Computed values

Within DFT-PBEsol, Heusler SnNbNi₂ is found to have a longitudinal sound speed c_l of 5.09 km/s, a S-wave velocity V_S of 2.06 km/s and a Debye temperature θ_D of 273 K. As measured, it has a Debye temperature of 206 K (calorimetric, low-temperature specific heat).
Within DFT (LDA), wurtzite-derived Zn₂PN₃ is found to have a volume per atom of 10 Å3/atom.
Within r2SCAN0, Co2SiO4 (space group Pnma) is found to have a magnetization M of 0.2 μB/atom.
Within MS2, BiPdEr (space group F4̄3m) is found to have a bulk elastic modulus of 94 GPa.
Within vdW-DF3-opt2, orthorhombic yttrium orthoferrite is found to have an enthalpy of formation of -2.7 eV/atom.
cubic Laves phase Fe₂Gd was studied in DFT-PBE, where its a equals 7.291 Å. As measured, Fe2Gd (Fd-3m) has a = 7.39 Å (MgCu2 type (C15), X-ray diffraction).
Within rev-vdW-DF2, spinel tricobalt tetroxide is found to have a volume per atom of 9 Å3/atom. As measured, it has a volume of 9.43 Å³/atom (296 K, diffraction).
Within BEEF-vdW, CsScSe₂O₆ (space group Pnma) is found to have a volume per atom of 19 Å3/atom. As measured, CsScSe2O6 (Pnma) has a volume of 17.12 Å³/atom (298 K, diffraction).
Ga₂BaGe₂O₈ (space group P2₁/c) was studied in DFT-r2SCAN, where its clamped-ion dielectric permittivity ε(∞) equals 2.88.
Within r2SCAN+rVV10, green phase CuSm₂BaO₅ (remark: 4f moments left out) is found to have a spin moment per Cu atom of 0.63 Bohr magnetons.
Within optB86b-vdW, tetragonal Heusler SnFeRh₂ is found to have a volume per atom of 15 Å3/atom.
BaH2 (space group Pnma) was studied in DFT-r2SCAN, where its a equals 6.806 Å, its b lattice parameter equals 4.147 Å and its cell length c equals 7.867 Å. In experiments on it, a = 6.782, b = 4.16, c = 7.843 Å (orthorhombic cotunnite-type, 298 K, Pnma setting, neutron powder diffraction, on the paper's own axes).
Within HSE06+D3, Zn₂CaP₂ (space group P3̄m1) is found to have a volume per atom of 18 Å3/atom. When it is measured, the volume is 19.31 Å³/atom (diffraction).
Within DFT (LDA), YbFe2O4 (space group R-3m) is found to have a spin moment per Yb atom of 0.21 Bohr magnetons, a spin moment per Fe atom of 2.99 Bohr magnetons and a spin moment per O atom of 0.14 Bohr magnetons.
Aurivillius-phase strontium bismuth niobate (space group Cmc2₁) was studied in r2SCAN+D4, where its volume per atom equals 14 Å3/atom. In the lab, SrBi2Nb2O9 (Cmc21) shows a volume of 13.53 Å³/atom (diffraction).
Mn₂CaO₄ (space group Pbcm) was studied in r2SCAN0, where its enthalpy of formation equals -2.5 eV/atom.